Q: What does vdW-DF give for a neutral copper interstitial defect in AuAgF₆ (space group P312) (24-atom supercell) (remark: doubtful)?
A: The calculated widest gap near the Fermi level is 0.268 eV.

Task: estimate the HISS result for Cu2CoSnSe4 (space group I-42m).
Answer: calculated widest gap near the Fermi level 1.660 eV, calculated gap between filled and empty levels 1.660 eV and largest spin moment on one atom 2.643 μB

Q: What does r²SCAN give for ordered LiTa₀.₅Nb₀.₅O₃ (space group R3)?
A: The calculated widest gap near the Fermi level is 4.065 eV and the calculated gap between filled and empty levels is 4.065 eV.

Q: What does B3LYP give for substitutional lead on the tin site in stannite AZTS (on 1 of 4 sublattice sites)?
A: The calculated widest gap near the Fermi level is 1.157 eV and the calculated gap between filled and empty levels is 1.157 eV.

Task: estimate the LDA result for substitutional iridium on the titanium site in titanium(IV) oxide-II (space group Pbcn) (on 1 of 8 sublattice sites).
Answer: calculated widest gap near the Fermi level 0.958 eV and calculated gap between filled and empty levels 0.000 eV
Experimentally, TiO2 (Pbcn) has a band gap of 3.18 eV (powder, nanostructure, valence-loss EELS and UV-VIS diffuse reflectance).

Q: What does HSE give for substitutional tin on the bismuth site (site 2 of 2) in LaScBi₂O₆ (space group R3) (on 1 of 6 sublattice sites)?
A: The calculated widest gap near the Fermi level is 1.755 eV, the calculated gap between filled and empty levels is 1.520 eV, the net spin moment of the cell is 1 μB and the largest spin moment on one atom is 0.394 μB.

Q: What does HSE give for a sheet of LiZnCl3?
A: The calculated widest gap near the Fermi level is 6.266 eV and the calculated gap between filled and empty levels is 6.266 eV.

Task: estimate the revPBE0 result for substitutional oxygen on the sulfur site (site 2 of 2) in ordered Mg₀.₅Zn₀.₅S (space group Pna2₁) (on 1 of 16 sublattice sites).
Answer: calculated widest gap near the Fermi level 4.370 eV and calculated gap between filled and empty levels 4.370 eV

Task: estimate the DD-RSH-CAM result for substitutional oxygen on the sulfur site (next to 2 Ag and 2 Ge) in Ag₂GeS₃ (space group Cm) (on 1 of 18 sublattice sites).
Answer: calculated widest gap near the Fermi level 2.254 eV and calculated gap between filled and empty levels 2.254 eV
When undoped Ag2GeS3 (Cmc21) is measured, the band gap is 2.04 eV (powder, UV-vis diffuse reflectance).

Q: What does r²SCAN give for a neutral manganese vacancy defect in a sheet of MnTeMoO₆ (36-atom supercell) (remark: doubtful)?
A: The calculated widest gap near the Fermi level is 0.940 eV.

Task: estimate the HSE result for a neutral copper vacancy defect in KCuH₂ (space group I4̄2d) (32-atom supercell).
Answer: calculated widest gap near the Fermi level 3.032 eV and calculated gap between filled and empty levels 0.000 eV

Task: estimate the HSE result for substitutional bismuth on the tellurium site in Zn₃GeTe₂F₆ (space group C2) (Bi doping level: 25%).
Answer: calculated widest gap near the Fermi level 1.589 eV and calculated gap between filled and empty levels 0.000 eV

Task: estimate the N12 result for substitutional nitrogen on the oxygen site (next to 3 Ga and 1 Ni) in inverse spinel nickel gallium oxide (space group Imma) (on 1 of 16 sublattice sites) (remark: not the ground state; doubtful).
Answer: calculated widest gap near the Fermi level 0.263 eV
When NiGa2O4 (alloy, Fd-3m) is measured, the band gap is 3.8 eV (film, spectroscopic ellipsometry).

Task: estimate the HSEsol result for w-boron nitride (space group P6₃mc).
Answer: calculated widest gap near the Fermi level 6.354 eV and calculated gap between filled and empty levels 6.354 eV
Experimentally, BN (hexagonal, P63/mmc) has a band gap of 5.95 eV (single crystal, direct, estimated from experiment).

Q: What does HSE give for S substituting for N (site 1 of 2) in Ba2CN2BrI (space group Cm) (1 in 8)?
A: The calculated widest gap near the Fermi level is 3.438 eV, the calculated gap between filled and empty levels is 0.924 eV, the net spin moment of the cell is 1 μB and the largest spin moment on one atom is 0.196 μB.

Q: What does r²SCAN+rVV10 give for Ge substituting for Sb in tetradymite-type Sb2SeTe2 (space group R-3m) (1 in 14)?
A: The calculated widest gap near the Fermi level is 0.246 eV and the calculated gap between filled and empty levels is 0.000 eV.
In the lab, undoped Sb2SeTe2 (R-3m) shows a band gap of 0.34 eV (296 K, optical transmission).

Q: What does HSE give for substitutional iron on the vanadium site in VPO₄F (space group C2/c) (on 1 of 4 sublattice sites) (remark: doubtful)?
A: The calculated widest gap near the Fermi level is 1.344 eV.

Task: estimate the PBE0 result for a neutral sulfur vacancy defect in BaHSI (space group P6₃mc) (32-atom supercell).
Answer: calculated widest gap near the Fermi level 5.188 eV and calculated gap between filled and empty levels 5.188 eV

Task: estimate the DD-r²SCANH result for Cs₂Tl₃Br₅ (space group C2/m).
Answer: calculated widest gap near the Fermi level 4.944 eV and calculated gap between filled and empty levels 4.944 eV

Task: estimate the HSE result for substitutional phosphorus on the antimony site in BaMg₂SbBi (space group P3m1) (on 1 of 9 sublattice sites).
Answer: calculated widest gap near the Fermi level 1.282 eV and calculated gap between filled and empty levels 1.282 eV

Q: What does MN12-SX give for orthorhombic iron disilicide?
A: The calculated widest gap near the Fermi level is 1.718 eV and the calculated gap between filled and empty levels is 1.718 eV.
Experiment gives it a band gap of 0.85 eV (β, direct, approximate).

Q: What does HSE give for Cs₂Fe₂TeI₇ (space group P1) (dopants far apart) (remark: not the ground state)?
A: The calculated widest gap near the Fermi level is 0.691 eV, the calculated gap between filled and empty levels is 0.691 eV, the net spin moment of the cell is 18 μB and the largest spin moment on one atom is 3.841 μB.

Task: estimate the HSE result for neutral interstitial fluorine in NaHgBiF₆ (space group P3) (27-atom supercell).
Answer: calculated widest gap near the Fermi level 2.533 eV, calculated gap between filled and empty levels 2.533 eV, net spin moment of the cell 1 μB and largest spin moment on one atom 0.694 μB

Q: What does HSE give for substitutional lead on the silver site in MgAg₂SnS₄ (space group P4̄2m) (on 1 of 8 sublattice sites)?
A: The calculated widest gap near the Fermi level is 1.354 eV and the calculated gap between filled and empty levels is 0.000 eV.

Task: estimate the GGA-PBEsol result for a neutral oxygen vacancy defect in FrHO (space group Cmc2₁) (36-atom supercell).
Answer: calculated widest gap near the Fermi level 2.726 eV and calculated gap between filled and empty levels 2.726 eV

Q: What does HSE give for substitutional indium on the germanium site in GeSb₄Se₄ (space group P3̄m1) (on 1 of 4 sublattice sites)?
A: The calculated widest gap near the Fermi level is 0.211 eV and the calculated gap between filled and empty levels is 0.000 eV.

Task: estimate the r²SCAN+D3(BJ) result for Cd substituting for S (site 1 of 2) in S (space group P3221) (11.1% Cd).
Answer: calculated widest gap near the Fermi level 0.996 eV and calculated gap between filled and empty levels 0.996 eV
In the lab, undoped S (Fddd) shows a band gap of 2.6 eV (300 K).

Task: estimate the HSE result for substitutional selenium on the zinc site in chalcopyrite zinc silicon diarsenide (on 1 of 10 sublattice sites).
Answer: calculated widest gap near the Fermi level 1.534 eV and calculated gap between filled and empty levels 1.534 eV
Experimentally, undoped ZnSiAs2 (chalcopyrite, I-42d) has a band gap of 1.7 eV (300 K, direct).

Q: What does DD-RSH-CAM give for Sn substituting for Ge in GeSiO4 (space group I-4) (1 in 5)?
A: The calculated widest gap near the Fermi level is 9.437 eV and the calculated gap between filled and empty levels is 9.437 eV.

Q: What does PBE0+SOC give for ordered Cd₀.₇₅Hg₀.₂₅Se₀.₅Te₀.₅ (space group Amm2)?
A: The calculated widest gap near the Fermi level is 1.207 eV and the calculated gap between filled and empty levels is 1.207 eV.

Task: estimate the CAM-B3LYP+SOC result for Ag₄Hg₃Sn₂Se₉ (space group P1) (remark: doubtful).
Answer: calculated widest gap near the Fermi level 2.953 eV and calculated gap between filled and empty levels 2.953 eV

Task: estimate the HSE result for substitutional zinc on the niobium site in ferroelectric lithium metaniobate (space group R3c) (on 1 of 8 sublattice sites) (remark: doubtful).
Answer: calculated widest gap near the Fermi level 2.192 eV
Experimentally, undoped LiNbO3 (R3c) has a band gap of 4.0 eV (approximate value).